Computed values

Task: estimate the PBEsol result for Li3Ge (#225).
Answer: frequency of the lowest Γ-point optical mode (negative values denote imaginary frequencies) 224.5 cm-1

Task: estimate the SCAN result for PrVO3 (#221).
Answer: magnetic moment 0.80 μB/atom

Q: What does PBE give for In4Al2B2Sb3As5 (#6) (remark: doubtful: it includes the strain energy of another functional's geometry)?
A: The relative energy vs. Amm2 ordering is 9.345 meV per atom.

Q: What does r²SCAN give for ordered W0.5Mo0.5 (#67)?
A: The frequency of the lowest Γ-point optical mode (negative values denote imaginary frequencies) is 103.9 cm-1.

Task: estimate the PBE+D3(BJ) result for ordered GaP0.125As0.875 (#8) ([001], [010] shear strain component = +1.8%) (remark: doubtful: the gap is so narrow that the bands may be inverted).
Answer: electron band mass 0.02 m0

Q: What does PBEsol give for wurtzite indium mononitride (#186)?
A: The VRH shear modulus G is 53.68 GPa, the Hill-averaged Young's modulus is 142.2 GPa, the elastic modulus C11 is 213.8 GPa, the elastic modulus C12 is 106.6 GPa, the elastic modulus C13 is 88.07 GPa and the elastic modulus C33 is 222.3 GPa.
Experimentally, it has a C12 of 104 GPa (wurtzite, 300 K). Experimentally, InN (P63mc) has a C11 of 225 GPa (film, grazing-incidence inelastic x-ray scattering), a C13 of 108 GPa (film, grazing-incidence inelastic x-ray scattering) and a C33 of 265 GPa (film, grazing-incidence inelastic x-ray scattering).

Q: What does rSCAN give for orthorhombic perovskite barium metatitanate?
A: The computed band gap is 2.55 eV.
Experimentally, BaTiO3 (P4mm) has a band gap of 3.1 eV (undoped, approximate).

Task: estimate the PBE result for Ru2CoNiSi8 (#12) (biaxially strained by +1% in the (001) plane).
Answer: density of states N(E) averaged over approximately E_F ± 0.4 eV 0.237 states/eV per atom, strain energy per atom 1.991 meV per atom and mean biaxial stress (tension positive) 2.440 GPa

Task: estimate the PBE result for MgNiFe4O8 (R3m) (at 3 GPa).
Answer: magnetic moment 0.83 μB/atom
Measurements on MgNiFe4O8 (alloy, Fd-3m) find a saturation moment per atom of 0.2132 μB (nanostructure, 5 K, SQUID saturation magnetization).

Task: estimate the PET-OMat-S (machine-learned potential) result for TaSi5C6 (#156).
Answer: formation energy from the elements -0.14 eV/atom

Task: estimate the HSE06@PBE result for cadmium monosulfide (CdS) (#186) (biaxially strained by +1.5% in the (10-10) plane).
Answer: computed smallest direct gap 1.939 eV
When unstrained CdS (sphalerite, F-43m) is measured, the band gap is 2.42 eV (298 K).

Task: estimate the SevenNet-l3i5 (machine-learned potential) result for ZrMoCN (#156) ([11-20], [1-100] shear strain component = +2.25%).
Answer: strain energy per atom 1.589 meV per atom and shearing stress 1.907 GPa

Task: estimate the SevenNet-l3i5 (machine-learned potential) result for AuCu9Ga2 (P3m1).
Answer: elastic modulus C44 27.80 GPa

Task: estimate the EAM (force field) result for Ti2W5 (#69) (uniaxial strain ε = -0.75% along [001]).
Answer: mean atomic volume 16.3 Å3/atom

Task: estimate the LDA result for Co3PdFe3 (#146).
Answer: magnetic moment 1.82 μB/atom

Q: What does PBE give for TaNb5Mo6Al4 (#5) (biaxially strained by +1.2% in the (001) plane)?
A: The mean atomic volume is 16.7 Å3/atom.

Q: What does PET-MAD-S 1.6 (machine-learned potential) give for WTaS4 (#187) (remark: doubtful: it includes the strain energy of another functional's geometry)?
A: The formation energy from the elements is -1.06 eV/atom.

Q: What does HSE06 give for silicon(IV) oxide (SiO2) (#227) (biaxially strained by -1% in the (110) plane)?
A: The computed smallest direct gap is 7.114 eV.
Experimentally, unstrained SiO2 (P42/mnm) has an optical gap of 8.75 eV (single crystal, 290 K, optical absorption threshold).

Q: What does PBEsol give for Ca5OSe4 (#139) (pressurized to 8 GPa)?
A: The length of lattice vector a is 3.908 angstrom, the c is 27.11 angstrom, the volumetric mass density is 4.270 g/cm3, the average nearest-neighbor distance ⟨d_NN⟩ is 2.599 angstrom, the smallest first-neighbour distance of selenium is 2.662 angstrom and the longest Se bond length in the first coordination shell is 2.962 angstrom.

Task: estimate the PBEsol result for ordered Sc0.5Al0.5N (#156).
Answer: frequency of the lowest Γ-point optical mode (negative values denote imaginary frequencies) 114.0 cm-1

Q: What does PET-MAD-S 1.6 (machine-learned potential) give for Mo2ZrN3 (#187)?
A: The formation energy from the elements is -0.80 eV/atom.

Q: What does LDA give for a sheet of NaSbBr4?
A: The VBM depth below vacuum is 6.89 eV.

Task: estimate the PBEsol result for wurtzite aluminium nitride (#186).
Answer: mean atomic volume 10.5 Å3/atom
In the lab, it shows a volume of 10.43 Å³/atom (diffraction).

Task: estimate the MACE-MPA-0 (machine-learned potential) result for ordered Hg0.25Zn0.75Se (#8) (remark: without LO-TO splitting).
Answer: highest phonon wavenumber at q = 0 (without LO–TO splitting) 198 cm-1

Q: What does r2SCAN+rVV10 give for ordered PtS0.5Se0.5 (#187) (at the lattice parameters of Ni2SSe)?
A: The computed band gap is 0.00 eV.

Q: What does r²SCAN give for GaYO3 (R-3c) (on the lattice of GaInO3)?
A: The electron band mass is 0.52 m0.

Task: estimate the PET-OMAD-S (machine-learned potential) result for K4ZnBiAs (#160).
Answer: mean atomic volume 39.5 Å3/atom

Q: What does PET-OMat-S (machine-learned potential) give for PtNi4Zn5 (#12) (uniaxial strain ε = -3% along [100])?
A: The strain energy per atom is 3.658 meV per atom and the σ (uniaxial, tension positive) is -2.865 GPa.

Task: estimate the PBE+D3(BJ) result for Sn2S2SeTe (#156).
Answer: length of lattice vector a 3.797 angstrom, c 24.19 angstrom, volumetric mass density 5.587 g/cm3, average nearest-neighbor distance ⟨d_NN⟩ 2.698 angstrom, smallest first-neighbour distance of tin 2.618 angstrom and longest Sn bond length in the first coordination shell 2.933 angstrom

Q: What does PBE give for TaW2 (#69) (biaxially strained by -1.2% in the (001) plane)?
A: The longest W bond length in the first coordination shell is 3.246 angstrom and the strain perpendicular to the (001) plane is 1.131 %.

Task: estimate the PET-OMat-S (machine-learned potential) result for In2Ga3N5 (R3m).
Answer: mean atomic volume 13.5 Å3/atom

Task: estimate the r²SCAN result for Li2ZrMn3O8 (#9).
Answer: magnetic moment 0.00 μB/atom